Computed values

We ran HSE06+D3 on hexagonal BaSn5 (No. 191) and found that its atomic volume is 27.7 Å³/atom. When pyrophanite (manganese metatitanate) is calculated with PBE+U, the atomic volume is 11.3 Å³/atom. Experimentally, it has a volume of 10.89 Å³/atom (diffraction). When monoclinic dithallium tritelluride (Tl2Te3) (No. 9) is calculated with AM05, the atomic volume is 34.5 Å³/atom. In experiments on it, the volume is 32.91 Å³/atom (diffraction). We ran rev-vdW-DF2 on rhombohedral gallium(III) fluoride and found that its atomic volume is 11.7 Å³/atom. In experiments on it, the volume is 11.77 Å³/atom (293 K, diffraction). When orthorhombic iron(III) oxychloride (FeOCl) (No. 59) is calculated with r2SCAN+D4, the atomic volume is 16.3 Å³/atom. When it is measured, the volume is 16.47 Å³/atom (diffraction). When rocksalt caesium hydride (No. 225) is calculated with HSE06, the atomic volume is 32.6 Å³/atom. In the lab, it shows a volume of 32.40 Å³/atom (diffraction). When orthorhombic RbCuZrS3 (No. 63) is calculated with MS2, the atomic volume is 22.5 Å³/atom. We ran r2SCAN on YCu (Pm-3m) and found that its atomic volume is 20.8 Å³/atom. We ran PBEsol, at 300 K with vibrations, on the crystal relaxed again in that on inverse spinel diiron nickel tetraoxide (No. 74) and found that its atomic volume is 9.9 Å³/atom. When tetragonal zirconium orthogermanate (ZrGeO4) (No. 88) is calculated with vdW-DF2, the atomic volume is 11.3 Å³/atom. In experiments on it, the volume is 10.41 Å³/atom (diffraction). When B19 TiPd is calculated with HSEsol, the atomic volume is 15.1 Å³/atom. Experimentally, TiPd (Pm-3m) has a volume of 16.08 Å³/atom (diffraction). We ran vdW-DF3-opt2 on cubic lanthanum hexaboride (LaB6) (No. 221) and found that its atomic volume is 10.1 Å³/atom. As measured, it has a volume of 10.26 Å³/atom (diffraction). We ran vdW-DF3-opt2 on orthorhombic Ba2HgS5 (No. 62) and found that its atomic volume is 27.1 Å³/atom. As measured, it has a volume of 27.67 Å³/atom (293 K, diffraction). We ran revTPSS on monoclinic Nb3Se5Cl7 (No. 11) (remark: it relaxed far from the starting structure) and found that its atomic volume is 31.5 Å³/atom. Experiment gives it a volume of 24.81 Å³/atom (diffraction). When tetragonal Eu2ZnGe2OS6 (No. 113) is calculated with B3LYP, the atomic volume is 24.1 Å³/atom. When tetragonal diiron arsenide (Fe2As) (No. 129) is calculated with MS2, the atomic volume is 12.6 Å³/atom. In the lab, it shows a volume of 13.10 Å³/atom (diffraction).